La3Se4 (I-43d): calculated and measured properties

Band gap. Calculations give 0.00 eV with r2SCAN+rVV10, 0.00 eV with DFT-PBEsol, 0.00 eV with DFT-r2SCAN, 0.00 eV with DFT-PBE and 0.00 eV with DFT-HSE06. In the lab it is 0 eV (Th3P4 type, a metal, no gap).

Volume. Calculations give 26.95 Å³/atom with DFT-r2SCAN, 26.35 Å³/atom with rev-vdW-DF2, 25.7 Å³/atom with AM05, 26.66 Å³/atom with r2SCAN+D4, 28.14 Å³/atom with B3LYP, 24.99 Å³/atom with DFT (LDA), 26.89 Å³/atom with DFT-PBE, 25.58 Å³/atom with DFT-PBEsol, 26.21 Å³/atom with vdW-DF3-opt2, 25.87 Å³/atom with vdW-DF-cx, 29.63 Å³/atom with vdW-DF2, 26.45 Å³/atom with r2SCAN+D3, 26.57 Å³/atom with DFT-HSE06 and 26.59 Å³/atom with PBE0. In the lab it is 26.56 Å³/atom (diffraction) and 26.45 Å³/atom (diffraction).